DFT results

According to HSE06+D3, W3S2Se2Te2 (P3m1) (at 0.5 GPa) has a ΔV/V0 of -1.341 %.
According to GGA-PBEsol, the hafnium titanium molybdenum germanide HfTi3Mo2Ge4 (Amm2, orthorhombic) has a DOS near EF (about ±0.2 eV) of 0.367 states/eV per atom.
According to HSE, the gallium selenide GaSe2 (P1, triclinic) (uniaxial strain ε = +2.4% along [100]) has a unit cell dimension a of 3.978 Å, a lattice constant b of 6.325 Å, a cell length c of 7.189 Å, a crystal density of 4.642 g cm⁻³, a mean nearest-neighbour (NN) spacing of 2.369 Å and a shortest center-to-vertex distance in the Se coordination polyhedron of 2.327 Å.
According to r²SCAN, Li7TaO6 (R3) (+1% biaxial strain in the (10-10) plane, other dimensions held) has a directionally averaged hole effective mass (harmonic mean) of 1.226 mₑ, an elastic strain energy of 0.957 meV per atom and an average in-plane stress (tensile positive) of 2.551 GPa.
According to M06-HF, C10H6Te2 (P-1, triclinic) ((001)-plane biaxial strain: -2.4%) has a calculated Eg of 7.82 eV.
According to PET-OMat-S (machine-learned potential), intermetallic Mn4Pt2CuAg (C222, orthorhombic) has a volume of 14.9 Å3/atom.
According to evGW0@r2SCAN, the yttrium tantalum oxide Y3TaO7 (Cmcm, orthorhombic) (applied [001]–[100] shear of +4.5%) has a calculated Eg of 5.72 eV.
According to GGA-PBEsol, γ-Nb4N3 (uniaxial strain ε = -0.75% along [110]) has a DOS near EF (about ±0.2 eV) of 0.406 states/eV per atom, an elastic strain energy of 0.750 meV per atom and a tension-positive uniaxial stress of -2.771 GPa.
At the r²SCAN level, PtSrSbAs (P-1, triclinic) (remark: doubtful: it includes the strain energy of another functional's geometry) shows an energy difference ΔE with respect to the Amm2 ordered configuration of -10.09 meV per atom.
At the TPSSh level, Ga2Al3AsSb4 (Cm) shows a calculated minimum vertical band gap of 1.087 eV.
At the r²SCAN level, intermetallic Rh4AuIn3 (P4/mmm, tetragonal) shows a unit cell dimension a of 4.514 Å, a cell length c of 6.401 Å, a crystal density of 12.13 g cm⁻³ and a mean nearest-neighbour (NN) spacing of 2.760 Å.
According to DD-RSH-CAM, C6H14N4O4Te2 (P-1) (at 2 GPa) has a calculated minimum vertical band gap of 3.694 eV.
According to r²SCAN, SnCd4STe4 (R-3m, rhombohedral) (at the lattice parameters of Pb4SnSTe4) has a mean nearest-neighbour (NN) spacing of 3.149 Å and an average distance from the Cd site to its 6 nearest neighbors of 3.175 Å.
In experiments on unstrained PbO (P4/nmm), the smallest direct gap is 2.84 eV (300 K, optical absorption). According to HSE, α-PbO (uniaxial strain ε = -2% along [110]) has a calculated minimum vertical band gap of 3.207 eV.
At the HSE level, La4O3 (I4/mmm) (+1% biaxial strain in the (001) plane) shows a DOS near EF (about ±0.2 eV) of 0.511 states/eV per atom.
When AlCo2Zr (Fm-3m) is measured, the saturation moment per atom is 0.1975 μB. According to GGA-PBEsol, L21 AlCo2Zr has a magnetization M of 0.24 Bohr magnetons per atom.